- O<sub>6</sub>Sr<sub>4</sub>Zr (R-3c): r2SCAN+U ΔSCF, scaled to measurement predicted lowest Ce³⁺ 4f → 5d excitation energy 2.21 eV
- InRh<sub>2</sub>S<sub>4</sub> (Fd-3m), neutral vacancy on the Rh sublattice: r²SCAN vacancy-induced change in total magnetic moment 0.00 μB
- MoPt2-type VPt2 (Immm): r²SCAN theoretical density 16.78 g/cc, energy relative to the most stable decomposition products -40 meV atom⁻¹, N(E<sub>F</sub>) 0.54 per eV per atom
- Ag<sub>6</sub>O<sub>4</sub>Sr (Pnna): HSE06 calculated smallest direct gap 2.00 eV, calculated band-gap energy (incl. SOC) 1.96 eV
- NbPRh (Pnma), (210) surface plane: the study of adsorption in HSE06+D4 (starting from r2SCAN's structures) ΔE_H* (HSE06+D4) -0.87 eV, adsorption energy E<sub>ads</sub> of CO calculated using HSE06 with the D4 dispersion correction -1.92 eV, ΔΔE_ads(H − CO) with the D4-corrected HSE06 hybrid functional 1.04 eV
- Fe<sub>3</sub>GaPt<sub>4</sub> (P4/mmm), (112) surface plane: r²SCAN E<sub>vac</sub> − E<sub>F</sub> 4.90 eV
- O<sub>5</sub>PbTi<sub>2</sub> (Pmmn): r2SCAN+rVV10 V/N 12.8 Å³/atom
- GaSbTe2 (R-3m): r2SCAN+rVV10 formation enthalpy -0.13 eV atom⁻¹
- R-Nb2O5 (C2/m): HSE06 calculated band gap 3.86 eV; vs measured: Nb2O5 (phase not stated): band gap 3.4 eV (n-type)
- Sr6LaCr(BO3)6 (R-3, No. 148): HSE06 (on a learned potential's structures, which DFT didn't relax again where its forces were small, with any size correction from that potential's own relaxations, and in HSE06's lattice) copper interstitial migration energy along the most favorable pathway (HSE06) 0.577 eV
- NaLiTe (Pnma): HSE06 calculated band gap 3.22 eV
- Cs2KSbBr6 (Fm-3m), (111) surface: r2SCAN+rVV10 (remark: perhaps lowered by a distortion) surface energy 0.19 J/m²
- vacancy-ordered double perovskite Br<sub>6</sub>Cs<sub>2</sub>Sn: r²SCAN bulk modulus 11 GPa; vs measured: bulk modulus 11 GPa (powder, synchrotron X-ray diffraction to 20 GPa)
- Ga<sub>2</sub>GeMn<sub>5</sub> (I4/mmm): r²SCAN theoretical density 7.20 g/cc, energy relative to the most stable decomposition products 17 meV atom⁻¹, cohesive energy of the solid 3.39 eV atom⁻¹, N(E<sub>F</sub>) 0.52 per eV per atom
- InO<sub>4</sub>V-I: GGA-PBEsol magnetic moment per atom 0.00 μ_B/atom
- Cu<sub>2</sub>GeK<sub>2</sub>Se<sub>4</sub> (Ibam): HSE06 calculated smallest direct gap 1.82 eV, calculated band-gap energy (incl. SOC) 1.73 eV
- O<sub>9</sub>Sr<sub>2</sub>Ta<sub>5</sub> (P4/mmm): r²SCAN G-modulus 120 GPa, modulus of elasticity 304 GPa
- C<sub>32</sub>Ni<sub>7</sub>O<sub>32</sub>Pb (P1): r2SCAN+rVV10 formation enthalpy -0.58 eV atom⁻¹
- ordered Hg<sub>0.25</sub>Zn<sub>0.75</sub>Se (Pmn2<sub>1</sub>), As on the Se site: the study of a defect (r2SCAN+rVV10, against HSE06's band edges, with one trapped carrier's self-interaction removed) E<sub>f</sub>(defect) at E<sub>F</sub> = (E<sub>V</sub> + E<sub>C</sub>)/2 for the most favorable chemical potentials 1.12 eV, E<sub>form</sub> (lowest-energy defect site, midgap E<sub>F</sub>, growth conditions favouring the defect) 1.07 eV
- CCr<sub>3</sub>V<sub>3</sub> (Fd-3m): r²SCAN theoretical density 6.65 g/cc, energy relative to the most stable decomposition products 154 meV atom⁻¹, cohesive energy of the solid 4.68 eV atom⁻¹, N(E<sub>F</sub>) 0.24 per eV per atom
- S<sub>4</sub>V<sub>5</sub> (I4/m): LDA theoretical density 5.33 g/cc, energy relative to the most stable decomposition products -66 meV atom⁻¹, N(E<sub>F</sub>) 0.59 per eV per atom
- cubic CaO<sub>3</sub>Si perovskite: HSE06 calculated band gap 5.85 eV
- CoSnY (Pnma): r2SCAN+rVV10 formation enthalpy -0.52 eV atom⁻¹
- CaCs<sub>12</sub>Hg<sub>11</sub>Sb<sub>12</sub>Se<sub>36</sub> (Cm): HSE06 calculated smallest direct gap 1.92 eV, calculated band-gap energy (incl. SOC) 1.79 eV, theoretical density 5.40 g/cc, energy relative to the most stable decomposition products 48 meV atom⁻¹
- Ag<sub>3</sub>IrRh<sub>2</sub>S<sub>6</sub> (C2/m): HSE06 calculated band gap 1.60 eV
- Ga<sub>4</sub>SSb<sub>2</sub>Sn (I-42m): r2SCAN+rVV10 calculated band gap 0.40 eV
- FeGa<sub>4</sub>Tc<sub>3</sub> (P4/mmm), (104) surface plane: r²SCAN surface energy 1.35 J/m²
- Al<sub>5</sub>Mn<sub>2</sub>Sc (I4/mmm), (114) surface plane: r²SCAN E<sub>vac</sub> − E<sub>F</sub> 4.32 eV
- TaZn<sub>3</sub> (Pm-3m): r²SCAN average vacancy-set energy 2.19 eV
- MoWZr (Imma): r²SCAN bulk modulus 210 GPa
- As<sub>2</sub>MnSr<sub>2</sub> (Cmc2<sub>1</sub>): r2SCAN+rVV10 magnetic moment per atom 0.00 μ_B/atom
- HfW<sub>2</sub> (I4/mmm): r²SCAN calculated band gap 0.00 eV